Calculated properties

tetragonal Hf2ZrC3 (I4/mmm) | r2SCAN (remark: without LO-TO splitting) | highest-frequency Γ mode without LO–TO splitting 623 cm-1
hexagonal Zn3TlPAs2 (P-6m2) | r2SCAN | DOS within ~0.2 eV of EF 0.436 states/eV per atom
cubic Ba2BiTaO6 (Fm-3m), +0.75% uniaxial strain along [001] | PBE | harmonic mean of the directional hole effective masses 0.368 m0 | energy relative to the unstrained structure 0.537 meV atom⁻¹ | σ (uniaxial, tension positive) 1.602 GPa
monoclinic ZrGeSi2O8 (P2/m), +2% biaxial strain in the (100) plane | PBE | volume per atom 10 Å³ per atom
KSbF6 (P42/mcm), at 10 GPa | PET-OMat-S (machine-learned potential) | volume per atom 14 Å³ per atom
tetragonal Eu2PtNi4B3 (P4/mbm) | PBE+U | max. atomic spin moment ms 6.680 μ_B
tetragonal BaPd2PAs (P4/mmm) | PBE (remark: doubtful) | DOS within ~0.2 eV of EF 0.409 states/eV per atom
Hf2ZrS4Se2, two-dimensional crystal, +3.2% uniaxial strain along a shortest lattice vector, other dimensions held | PBE | calculated band gap 1.1 eV
orthorhombic Ru2MoSi6 (Immm) | PBE | calculated band gap 0.0 eV
CuAu-ordered GaAs0.5Sb0.5 (P-4m2), on the lattice of Ga2PSb | PBEsol+D3(BJ) | calculated minimum vertical band gap 0.223 eV [experiment: unstrained GaAs0.5Sb0.5 (alloy, F-43m): band gap 0.81 eV]
tetragonal ordered Mg0.5Zn0.5O (I-42d), -0.5% biaxial strain in the (100) plane | PBEsol | static dielectric constant κ 7
cubic ZrNbN2 (Fd-3m) | PET-MAD-S 1.6 (machine-learned potential) | GH 102.1 GPa | Young's modulus (Voigt–Reuss–Hill average) 266.9 GPa | highest phonon frequency at q = 0 for the cell used in the calculation 497.4 cm-1 | E − E(P4/mmm ordering) -22.48 meV atom⁻¹ | ν_VRH 0.307 | polycrystalline longitudinal sound velocity 6.909 km s⁻¹
orthorhombic VTiGe2Si2 (F222) | PBEsol | formation energy -0.5 eV atom⁻¹
α-GeTe, -0.8% biaxial strain in the (0001) plane | PBEsol | lattice constant a 4.130 Å | lattice parameter c 10.56 Å | D_calc 6.394 g/cm^3 | mean nearest-neighbour distance 2.818 Å | shortest bond length from Ge to its first coordination sphere 2.818 Å | maximum first-shell Ge–neighbour separation r_max 3.124 Å [experiment: unstrained GeTe (R3m): density 6.19 g/cm³ (298 K); unstrained GeTe (rhombohedrally distorted NaCl type, R3m): a = 4.19, c = 10.6 Å]
trigonal TiO2 (P3121), +1% uniaxial strain along [11-20], other dimensions held | PBE+U | calculated minimum vertical band gap 3.930 eV [experiment: unstrained TiO2 (anatase, I41/amd): smallest direct gap 3.98 eV (experiment quoted from earlier work)]
ScZnInO4 (R3m), +2.25% biaxial strain in the (11-20) plane, other dimensions held | r2SCAN | mean nearest-neighbour distance 2.064 Å | shortest bond length from Sc to its first coordination sphere 1.990 Å | maximum first-shell Sc–neighbour separation r_max 2.171 Å
orthorhombic Zn2Cd4SeTe5 (Pmm2), +1.6% biaxial strain in the (010) plane | PBEsol | electron effective mass 0.06 m0
trigonal GaAl2As3 (P3m1) | WC | calculated minimum vertical band gap 1.038 eV
ScIn2Al2N5 (C2/m) | PBE | lattice constant a 10.39 Å | lattice constant b 3.155 Å | lattice parameter c 7.740 Å | D_calc 6.024 g/cm^3 | mean nearest-neighbour distance 2.129 Å | lattice angle β of the conventional cell 119.9 °
trigonal CdMgSSe (P3m1) | PBEsol | calculated band gap 1.6 eV
tetragonal ordered Hf0.5Ti0.5N (P4/mmm), on the lattice of HfZrN2 | MACE-MPA-0 (machine-learned potential) | incompressibility 183 GPa
monoclinic ordered NiGe0.125Si0.875 (Cm), +1.6% biaxial strain in the (001) plane | AM05 | calculated band gap 0.0 eV
orthorhombic PdAu2In3 (Cmmm), -3% biaxial strain in the (100) plane | r2SCAN | lattice constant a 9.808 Å | lattice constant b 14.05 Å | lattice parameter c 3.676 Å | D_calc 11.08 g/cm^3 | mean nearest-neighbour distance 2.735 Å | shortest bond length from In to its first coordination sphere 2.699 Å
MgZn3S4 (P3m1) | WC (remark: doubtful: it includes the strain energy of another functional's geometry) | formation energy -1.0 eV atom⁻¹
rhombohedral AlNbCSi (R3m) | SevenNet-l3i5 (machine-learned potential) (remark: doubtful: it relaxed to a cell whose proportions differ from the given one's by over 8%) | elastic constant C44 38.64 GPa | ν_VRH 0.363 | polycrystalline longitudinal sound velocity 7.005 km s⁻¹ | shear sound speed (polycrystalline) 3.249 km s⁻¹ | θD from elastic constants 460.5 K
BaPbHf2O6 (P4/mmm) | PBEsol | calculated band gap 3.5 eV
monoclinic ZnSiO3 (C2/m), +3% uniaxial strain along [010], other dimensions held | PET-MAD-S 1.6+D3(BJ) (machine-learned potential) | minimum optical phonon frequency ω_min at the Γ point (imaginary modes negative) 94.08 cm-1
wurtzite GaP | PET-MAD-S 1.6 (machine-learned potential) | GH 50.42 GPa | Young's modulus (Voigt–Reuss–Hill average) 124.9 GPa | energy difference ΔE with respect to the Pa-3 phase -178.4 meV atom⁻¹ | ν_VRH 0.239 | HV (empirical estimate) 7.613 GPa | polycrystalline longitudinal sound velocity 5.963 km s⁻¹ [experiment: GaP (F-43m): Young's modulus 140 GPa, Poisson's ratio 0.305 (298 K), longitudinal speed of sound 6.3 km/s; GaP (zincblende, F-43m): shear modulus 58 GPa (isotropic polycrystal average), Vickers hardness 960 kgf/mm², or 9.41 GPa (single crystal, microhardness, square-based pyramid)]
cubic NiSi2 (Fm-3m), at 4 GPa | PBE | lattice constant a 5.397 Å | D_calc 4.853 g/cm^3 | mean nearest-neighbour distance 2.337 Å | shortest bond length from Si to its first coordination sphere 2.337 Å | maximum first-shell Si–neighbour separation r_max 2.337 Å | relative volume change -2.594 % [experiment: NiSi2 (C1, Fm-3m) at ambient pressure: a = 5.4 Å; NiSi2 (cubic, Fm-3m) at ambient pressure: density 4.83 g/cm³ (298 K)]
orthorhombic HfTaO4 (Cmmm) | revPBE (remark: doubtful: it includes the strain energy of another functional's geometry) | formation energy -2.8 eV atom⁻¹
orthorhombic Nb2CrN3 (Immm), at 3 GPa | PBEsol | lattice constant a 3.034 Å | lattice constant b 4.275 Å | lattice parameter c 9.067 Å | D_calc 7.902 g/cm^3 | mean nearest-neighbour distance 2.093 Å | average distance from the Cr site to its 6 nearest neighbors 2.075 Å
cubic AgInIr4O8 (F-43m) | PBE | volume per atom 13 Å³ per atom